{"formula": "tetragonal mercury chromite (HgCr2O4)", "sg": "I41/amd, No. 141", "case": "biaxially strained by -1% in the (100) plane", "xc": "DFT (PBEsol)", "calculated E_gap [eV]": 0.19}
{"formula": "rhombohedral Cl6KNa2Y", "sg": "R3, No. 146", "case": "biaxially strained by +1.5% in the (0001) plane", "xc": "MN12-SX", "calculated Eg^dir [eV]": 6.104}
{"formula": "orthorhombic Cs2PSbZn2", "sg": "Pmmn, No. 59", "xc": "r2SCAN meta-GGA", "calculated E_gap [eV]": 0.50}
{"formula": "monoclinic Cu2LiMgSc8Zn4", "sg": "P2/m, No. 10", "xc": "PET-OMat-S (machine-learned potential)", "remark": "without LO-TO splitting", "top zone-centre optical mode [1/cm]": 353}
{"formula": "trigonal calcium metavanadate (CaV2O6)", "sg": "P-31m, No. 162", "xc": "CHGNet 0.3.0 (machine-learned potential)", "remark": "without LO-TO splitting", "top zone-centre optical mode [1/cm]": 625, "experiment": "CaV2O6 (C2/m): highest zone-centre phonon = 958 cm⁻¹ (powder, Raman spectroscopy)"}
{"formula": "orthorhombic silica (SiO2)", "sg": "Ama2, No. 40", "case": "under 4 GPa pressure", "xc": "HSE06+BSE", "electron–hole binding energy of the lowest direct excitonic state [eV]": 1.283, "BSE refractive index at 589 nm": 1.568, "experiment": "SiO2 (amorphous) at ambient pressure: refractive index = 1.46 (infrared); SiO2 (α-quartz, P3121) at ambient pressure: exciton binding energy = 0.6 eV (single crystal, approximate, absorption edge minus first exciton peak)"}
{"formula": "HgHO", "sg": "C2/m", "xc": "r2SCAN+D3(BJ)", "remark": "doubtful", "mh* (harmonic average over directions) [m_e]": 2.491}
{"formula": "orthorhombic C4Ge2Pb3Sn3", "sg": "Pmm2, No. 25", "case": "[100] axis strained uniaxially by -3%", "xc": "r2SCAN+D3(BJ)", "DOS within ~0.4 eV of EF [states/eV per atom]": 0.153}
{"formula": "cubic Fe6GeO8", "sg": "Fm-3m, No. 225", "case": "under 6 GPa pressure", "xc": "DFT-LDA", "net magnetic moment μ [μB/atom]": 0.80}
{"formula": "tetragonal Ca3N6W2", "sg": "I4/mmm, No. 139", "xc": "DFT (PBEsol)", "E_form [eV/atom]": -1.05}
{"formula": "tetragonal AgTa", "sg": "P4/mmm, No. 123", "xc": "LDA+SOC", "DOS within ~0.2 eV of EF [states/eV per atom]": 0.912}
{"formula": "orthorhombic Al4CuNiPt2", "sg": "Cmmm, No. 65", "xc": "LAK", "remark": "doubtful: it includes the strain energy of another functional's geometry", "E_form [eV/atom]": -0.69}
{"formula": "stannite copper cadmium tin sulfide", "xc": "r2SCAN+D3(BJ)", "calculated Eg^dir [eV]": 0.365, "experiment": "band gap = 1.41 eV"}
{"formula": "tetragonal O5Pb3Si", "sg": "I4/mcm, No. 140", "xc": "MACE-MPA-0 (machine-learned potential)", "remark": "without LO-TO splitting", "top zone-centre optical mode [1/cm]": 813}
{"formula": "hexagonal Al2IrMg4Pt", "sg": "P-6m2, No. 187", "xc": "DFT-LDA", "DOS within ~0.2 eV of EF [states/eV per atom]": 0.442}
{"formula": "orthorhombic N2STi2", "sg": "Cmc21, No. 36", "case": "[001] axis strained uniaxially by +1%", "xc": "HSE06 hybrid DFT", "calculated Eg^dir [eV]": 2.263}